Computed values

Within r2SCAN+rVV10, C22H24N4O4Zn in P-1 is found to have a mean atomic volume of 9.2 A^3/atom.

Within DFT (r2SCAN), SnMgLa2 in Fm-3m, cubic is found to have a mean atomic volume of 30.6 A^3/atom.

Ru2TaYb in P4/mmm, tetragonal was studied in DFT (r2SCAN), where its mean atomic volume equals 17.2 A^3/atom.

Within DFT (r2SCAN), VTiSb in Pmmn, orthorhombic is found to have a mean atomic volume of 17.9 A^3/atom.

FeBiO4 in I41/a, tetragonal was studied in r2SCAN+U, where its mean atomic volume equals 11.5 A^3/atom.

Within DFT (r2SCAN), RhRu2Zr4 in R-3m, rhombohedral is found to have a mean atomic volume of 19.3 A^3/atom.

V3Ti in Fm-3m, cubic was studied in DFT (r2SCAN), where its mean atomic volume equals 14.9 A^3/atom.

Within r2SCAN+U, V4OF11 in C2 is found to have a mean atomic volume of 12.5 A^3/atom.

Zn2Au2Mg2Sc in R-3m, rhombohedral was studied in DFT (r2SCAN), where its mean atomic volume equals 18.1 A^3/atom.

Within DFT (r2SCAN), CrPbSeO6 in C2, monoclinic is found to have a mean atomic volume of 12.8 A^3/atom.

Within DFT (r2SCAN), CaMg14Zr in P-6m2 is found to have a mean atomic volume of 23.6 A^3/atom.

Within DFT (r2SCAN), Ru4MoV5 in P4/mmm, tetragonal is found to have a mean atomic volume of 13.6 A^3/atom.

Within DFT (r2SCAN), V2DyPmO8 in I-4m2, tetragonal is found to have a mean atomic volume of 13.8 A^3/atom.

Co4YCaGe4 in P4/mmm, tetragonal was studied in DFT (r2SCAN), where its mean atomic volume equals 15.9 A^3/atom.

Within r2SCAN+U, FeOF (iron oxyfluoride) in P42/m, tetragonal is found to have a mean atomic volume of 10.9 A^3/atom.

Within DFT (r2SCAN), ZrNaCs2OF5 in I4mm, tetragonal is found to have a mean atomic volume of 17.9 A^3/atom.

Within DFT (r2SCAN), Zn5Rh6Ge in Cmmm, orthorhombic is found to have a mean atomic volume of 13.3 A^3/atom.

TlNaCl4 in I41/a, tetragonal was studied in r2SCAN+rVV10, where its mean atomic volume equals 25.9 A^3/atom.

Within DFT (r2SCAN), Sc2MgPt9 in P4/mmm is found to have a mean atomic volume of 15.5 A^3/atom.

Ga2Cu5Y in Immm, orthorhombic was studied in DFT (r2SCAN), where its mean atomic volume equals 15.1 A^3/atom.

Within DFT (r2SCAN), TlRuS2O8 in R-3, rhombohedral is found to have a mean atomic volume of 13.9 A^3/atom.

Within DFT (r2SCAN), CoFeScSi2 in I-4m2, tetragonal is found to have a mean atomic volume of 13.6 A^3/atom.

beta-VSr2O4 was studied in r2SCAN+U, where its mean atomic volume equals 14.7 A^3/atom. In experiments on VSr2O4 (I4/mmm), the volume is 13.22 Å³/atom (diffraction).

K3ThU2O9 in P3m1 was studied in r2SCAN+U, where its mean atomic volume equals 16.6 A^3/atom.

Na3NiCr3S8 in R-3m was studied in DFT (r2SCAN), where its mean atomic volume equals 18.5 A^3/atom.

AlNiDy in P-62m, hexagonal was studied in DFT (r2SCAN), where its mean atomic volume equals 17.8 A^3/atom.

TlMoO6P in Fddd, orthorhombic was studied in DFT (r2SCAN), where its mean atomic volume equals 15.0 A^3/atom. In the lab, it shows a volume of 14.89 Å³/atom (diffraction).

SrRb5Br6 in C2/m, monoclinic was studied in r2SCAN+rVV10, where its mean atomic volume equals 40.8 A^3/atom.

Within DFT (r2SCAN), Sc6PdPt5 in Cmmm is found to have a mean atomic volume of 17.7 A^3/atom.

Within DFT (r2SCAN), Au5Pt5Ba2 in Pmmm, orthorhombic is found to have a mean atomic volume of 20.6 A^3/atom.

Within DFT (r2SCAN), PuPaMgO6 in P-31c, trigonal is found to have a mean atomic volume of 13.4 A^3/atom.

Within DFT (r2SCAN), Hg in P6/mmm is found to have a mean atomic volume of 27.1 A^3/atom. As measured, Hg (P21/c) has a volume of 45.13 Å³/atom (diffraction).